Relaxed structures from a DFT study of InSb (F-43m) with C on 1.56% of the Sb sites (2.3×10²⁰ cm⁻³); periodic array of neutral dopants, at the undoped r2SCAN+rVV10 lattice

They can include metastable forms, forms that only their symmetry keeps from distorting, and reference structures, such as a clean host or a free molecule. Many lattices were held, and may come from another functional.

A doped cell (1 C, 64 In and 63 Sb atoms), relaxed in r2SCAN on the undoped crystal's lattice:
128
Lattice="0 13.0415 13.0415 13.0415 0 13.0415 13.0415 13.0415 0" pbc="T T T"
In 3.212 3.243 0.048
In 6.523 6.518 0.002
In 9.798 9.829 0.048
In 13.049 13.034 0.042
Sb 4.885 4.885 1.636
Sb 8.157 8.156 1.636
Sb 1.529 1.664 1.731
Sb 11.377 11.512 1.731
In 6.512 3.25 3.271
In 3.212 6.473 3.277
In 9.792 6.53 3.271
In 6.569 9.829 3.277
In 13.049 9.823 3.253
In 16.26 13.034 3.253
In 10.106 13.367 3.586
In 12.716 15.977 3.586
Sb 4.863 1.63 4.891
Sb 1.529 4.79 4.856
Sb 8.15 4.891 4.889
Sb 4.891 8.151 4.873
Sb 11.411 8.179 4.891
Sb 8.252 11.512 4.856
Sb 14.571 11.512 4.925
C 11.411 14.672 4.891
In 12.716 13.367 6.196
In 10.106 15.977 6.196
In 6.512 0.011 6.51
In 9.78 3.262 6.522
In 6.518 6.524 6.521
In 13.031 6.53 6.51
In 3.264 9.778 6.521
In 9.774 9.823 6.528
In 16.254 9.829 6.504
In 6.563 13.034 6.528
In 16.26 16.309 6.528
In 13.049 19.52 6.528
Sb 4.884 4.886 8.146
Sb 1.625 8.144 8.146
Sb 8.156 8.158 8.146
Sb 14.666 8.156 8.145
Sb 4.897 11.416 8.146
Sb 17.927 11.417 8.145
Sb 11.445 11.512 8.05
Sb 14.571 14.637 8.05
Sb 8.252 14.706 8.05
Sb 11.377 17.831 8.05
Sb 8.15 1.629 8.152
Sb 11.412 4.891 8.152
In 13.025 9.829 9.733
In 9.774 13.034 9.739
In 16.254 13.058 9.733
In 6.569 16.285 9.733
In 13.049 16.309 9.739
In 9.798 19.514 9.733
In 9.792 0.011 9.79
In 13.031 3.25 9.79
In 3.26 6.521 9.781
In 9.781 6.524 9.784
In 16.3 6.518 9.779
In 6.521 9.781 9.781
In 19.565 9.783 9.779
In 3.264 13.041 9.784
In 19.559 16.302 9.784
In 13.042 22.819 9.784
Sb 11.411 1.63 11.439
Sb 8.156 4.886 11.418
Sb 14.666 4.885 11.417
Sb 4.891 8.151 11.411
Sb 11.429 8.151 11.411
Sb 17.932 8.151 11.411
Sb 1.625 11.416 11.418
Sb 8.156 11.416 11.405
Sb 14.666 11.417 11.406
Sb 21.198 11.417 11.417
Sb 4.891 14.689 11.411
Sb 11.411 14.672 11.384
Sb 17.932 14.654 11.411
Sb 8.157 17.926 11.406
Sb 14.667 17.927 11.405
Sb 11.394 21.192 11.411
In 6.521 6.521 13.042
In 3.26 9.781 13.042
In 9.781 9.778 13.038
In 16.3 9.783 13.044
In 6.518 13.041 13.038
In 13.031 13.052 13.033
In 9.792 16.291 13.033
In 16.305 16.302 13.038
In 13.042 19.565 13.038
In 13.025 6.473 13.089
In 19.61 13.058 13.089
In 22.815 16.309 13.083
Sb 8.156 8.144 14.676
Sb 14.666 8.146 14.677
Sb 4.884 11.416 14.676
Sb 11.412 11.411 14.671
Sb 17.937 11.417 14.677
Sb 8.15 14.673 14.671
Sb 14.672 14.671 14.671
Sb 11.41 17.933 14.671
Sb 17.939 17.927 14.676
Sb 14.667 21.199 14.676
Sb 11.445 4.79 14.773
Sb 21.293 14.637 14.773
In 13.031 9.772 16.312
In 9.78 13.04 16.301
In 16.311 13.052 16.312
In 13.043 16.303 16.301
In 19.604 16.309 16.295
In 22.815 19.52 16.295
In 16.305 19.565 16.301
In 19.559 22.819 16.301
Sb 11.411 8.123 17.932
Sb 8.15 11.411 17.933
Sb 14.672 11.411 17.931
Sb 11.411 14.672 17.932
Sb 17.96 14.672 17.932
Sb 14.672 17.933 17.933
Sb 17.932 21.192 17.949
Sb 21.293 17.831 17.966
In 19.61 19.514 19.545
In 9.792 9.772 19.552
In 13.043 13.04 19.564
In 16.311 16.291 19.552
Sb 11.41 11.411 21.193
Sb 14.672 14.673 21.193
Sb 17.937 17.926 21.187
Sb 21.198 21.187 21.187
